{"compound": "Pt3AgZn2", "space_group": "P4/mmm, No. 123", "method": "GGA-PBEsol", "elastic stiffness c33 [GPa]": 224.6, "elastic stiffness c44 [GPa]": 85.58, "Poisson's ratio (Voigt–Reuss–Hill average)": 0.354, "longitudinal wave speed cL in a polycrystal [km s⁻¹]": 4.251, "transverse acoustic velocity vT in polycrystalline form [km s⁻¹]": 2.018, "Debye temperature (elastic) [K]": 276.9}
{"compound": "Sr3Zn", "space_group": "P4/mmm, No. 123", "system": "+3% biaxial strain in the (001) plane", "method": "PET-MAD-S 1.6 (machine-learned potential)", "average volume per atom [Å3/atom]": 43.4}
{"compound": "CoSi2", "space_group": "I4/mcm", "method": "OFR2", "N(E) within ~0.2 eV of EF [states/eV per atom]": 0.347}
{"compound": "Sc2PSe", "space_group": "Pmmn, No. 59", "system": "on the lattice of Sc2AsSe", "method": "GGA-PBEsol", "B0 [GPa]": 79}
{"compound": "PtPdSe3S", "space_group": "P-1, No. 2", "system": "P-1 order with 42% unlike pairs", "method": "LDA", "remark": "doubtful: the cells may differ in a second way, such as a distortion that only some of them made, so their differences needn't come from the stated change", "calculated bandgap [eV]": 0.00}
{"compound": "Zr4C2TeSe", "space_group": "P-6m2, No. 187", "method": "SevenNet-l3i5 (machine-learned potential)", "ΔHf [eV per atom]": -1.05}
{"compound": "BaSrZr2As4O16", "space_group": "C2/m, No. 12", "system": "+3.6% shear strain between [010] and [001]", "method": "HSE", "calculated minimum vertical band gap [eV]": 5.507}
{"compound": "AlB2-type chromium diboride", "method": "vdW-DF2", "N(E) within ~0.2 eV of EF [states/eV per atom]": 0.710, "average band velocity magnitude at EF [10⁵ m/s]": 2.983, "near-EF spin polarization [%]": 34.28, "largest local spin magnetic moment μ_spin [μ_B]": 1.104, "measured": "ordered moment 0.5 μB (hexagonal C32 (AlB2-type), single crystal, for Cr, neutron scattering)"}
{"compound": "MgCdC2N4", "space_group": "R-3m, No. 166", "system": "on the lattice of MgZnC2N4", "method": "r²SCAN", "harmonic mean of the directional hole effective masses [m_0]": 1.033}
{"compound": "GeSi7C2", "space_group": "R3m, No. 160", "method": "GGA-PBEsol", "N(E) within ~0.2 eV of EF [states/eV per atom]": 0.110}
{"compound": "In6BAs7", "space_group": "R3m, No. 160", "method": "r²SCAN", "ΔHf [eV per atom]": -0.18}
{"compound": "Y3NiZn2Al3", "space_group": "P-62m", "method": "vdW-DF3-opt1", "average volume per atom [Å3/atom]": 19.0}
{"compound": "PtPdSi2", "space_group": "R3m, No. 160", "method": "HSE", "remark": "doubtful: it includes the strain energy of another functional's geometry", "structural energy difference relative to the Fm-3m form [meV/atom]": -33.51}
{"compound": "TiV2Mo", "space_group": "Fm-3m", "method": "MS0", "average volume per atom [Å3/atom]": 14.6}
{"compound": "Y2Ni2O7", "space_group": "Fd-3m, No. 227", "method": "HISS", "calculated minimum vertical band gap [eV]": 2.359, "isotropic shear modulus μ (Hill approximation) [GPa]": 137.7, "VRH-averaged elastic modulus E [GPa]": 345.1, "elastic stiffness c11 [GPa]": 394.2, "elastic stiffness c12 [GPa]": 151.7, "elastic stiffness c44 [GPa]": 150.0}
{"compound": "beta-indium monoselenide", "space_group": "P6_3/mmc, No. 194", "system": "started as P63/mmc", "method": "PBEsol+D3(BJ)", "elastic stiffness c33 [GPa]": 55.57, "elastic stiffness c44 [GPa]": 12.71, "Poisson's ratio (Voigt–Reuss–Hill average)": 0.283}
{"compound": "RbClF6", "space_group": "R-3m, No. 166", "method": "SevenNet-0 (machine-learned potential)", "remark": "doubtful: it relaxed to a cell whose proportions differ from the given one's by over 8%", "isotropic shear modulus μ (Hill approximation) [GPa]": 2.17, "VRH-averaged elastic modulus E [GPa]": 6.05, "elastic stiffness c11 [GPa]": 12.40, "elastic stiffness c12 [GPa]": 5.43, "elastic stiffness c13 [GPa]": 7.61, "elastic stiffness c33 [GPa]": 23.67}
{"compound": "Li8Cu", "space_group": "I4/mmm, No. 139", "system": "+1% biaxial strain in the (100) plane", "method": "r²SCAN", "remark": "doubtful", "c-axis lattice parameter [Å]": 4.172, "longest Cu bond length in the first coordination shell [Å]": 2.838}
{"compound": "Pt (platinum)", "space_group": "R-3m, No. 166", "method": "GGA-PBEsol", "average volume per atom [Å3/atom]": 15.1, "measured": "Pt (Fm-3m): volume 15.08 Å³/atom (diffraction)"}
{"compound": "CaTiH6", "space_group": "R-3m", "method": "PET-MAD-S 1.6 (machine-learned potential)", "average volume per atom [Å3/atom]": 9.6}
{"compound": "Co2AlCu", "space_group": "P4mm, No. 99", "method": "GGA-PBEsol", "remark": "without LO-TO splitting", "maximum zone-center phonon frequency (no LO-TO splitting) [1/cm]": 330}
{"compound": "Ca2IrInO6", "space_group": "C2/m, No. 12", "method": "r²SCAN", "reflectance at 589 nm [%]": 27.07, "optical constant n at 589 nm": 2.767, "k (589 nm)": 0.993, "optical constant n at 193 nm": 1.944, "k (193 nm)": 1.136}
{"compound": "MnPd3Zn4", "space_group": "P4/mmm", "system": "+2% biaxial strain in the (001) plane", "method": "LDA", "magnetic moment per atom [μB/atom]": 0.37}
{"compound": "C10H6Cl2AgI4N2", "space_group": "P-1, No. 2", "method": "HSE06+D3(BJ)", "N(E) within ~0.4 eV of EF [states/eV per atom]": 0.112}